We ran r²SCAN+rVV10 on CrSnSe3 (space group R-3) (remark: without scattering by spins) and found that its lattice contribution to the thermal conductivity along a at room temperature (Boltzmann transport, r2SCAN functional) is 6.66 W/mK, its b-axis lattice thermal conductivity at room temperature from the Boltzmann transport equation with r2SCAN is 6.66 W/mK, its lattice contribution to the c-axis thermal conductivity at room temperature from Boltzmann transport theory at the r2SCAN level is 0.86 W/mK, its isotope-pure κ_ph at room temperature, averaged over directions (BTE, r2SCAN) is 4.82 W/mK and its largest principal value of the lattice thermal conductivity tensor at room temperature from r²SCAN with van der Waals interactions is 6.7 W/mK. When Ag2In (space group P4_2/mnm, No. 136) is calculated with r²SCAN, the formation energy is -0.02 eV/atom. When Ba3TiO5 (space group I4/mcm, No. 140) is calculated with r²SCAN, the formation energy is -3.18 eV/atom. We ran r²SCAN, for the best-conducting or the mean polarisation on Zr2Se (space group Pnnm, No. 58) (remark: above a zero of ε1 at 1.18 eV that is too damped to count) and found that its first plasmon energy E_p (best-conducting or mean polarisation) is 19.07 eV. When strontium fluorapatite (Sr5(PO4)3F) is calculated with r²SCAN, averaged at 300 K, over all directions, the average hole effective mass is 12.45 m₀. When cubic InAs (space group F-43m, No. 216) is calculated with r²SCAN+rVV10, the atomic volume is 28.1 Å3/atom. When InAs (F-43m) is measured, the volume is 27.79 Å³/atom (diffraction). We ran r²SCAN on the (130) surface plane of Ta4CoC2 (space group Cmcm, No. 63) (ISPIN = 1) and found that its γ_surf is 2.41 J/m^2. When the (111) surface of CoAl6 (space group Cmcm) (no spin) is calculated with r²SCAN+rVV10, the γ_surf is 1.13 J/m^2. We ran r²SCAN+rVV10 on the (10-10) surface of Li3Zn2Sn4 (space group P63/mmc) and found that its WF is 3.94 eV. When InSiO3 (space group P-31m) (bands: hse06, direction: fastest, kelvin: 300, field: 100, length: 50, height: 1.7) is calculated with ensemble Monte Carlo (on r²SCAN's valleys corrected by HSE06, with an input set by hand) (remark: with an input chosen by hand), the peak drift velocity v_p of electrons is 2.52 10⁷ cm/s, the field E at which electron v_d reaches 90% of v_max is 370 kV/cm, the field strength at which the electron drift velocity v_d peaks is 580 kV/cm, the electron drift velocity reduction from E_peak to 2E_peak is 27 %, the drift velocity of electrons in an electric field of 100 kV/cm is 1.29 10⁷ cm/s and the average energy per electron in an electric field of 100 kV/cm is 0.061 eV. When Cs4FeMo3O12 (space group Cc, No. 9) is calculated with r²SCAN+U, the largest local moment is 3.41 Bohr magnetons, the volume magnetization μ_0M is 0.00 T and the magnetic energy difference ΔE = E_other − E_FM (lowest-energy other order) is -1 meV per magnetic atom. When ZrCl2 (space group P6_3/mmc, No. 194) is calculated with PBEsol, with HSE06's band energies, the acoustic-phonon resistivity share ρ_ac/ρ for electrons (nearest 5%) is 5 %, the electron transport lifetime τ_tr is 32 fs, the μ_n from full matrix elements, maximum over axes is 89 cm²/(V s), the thermopower magnitude at an electron density of 10¹⁸ cm⁻³ from the same model is 520 μV/K, the DOS effective mass m*_d of electrons with HSE06 band energies is 2.19 m₀ and the acoustic scattering fraction of the p-type resistivity ρ_ac/ρ (nearest 5%) is 5 %.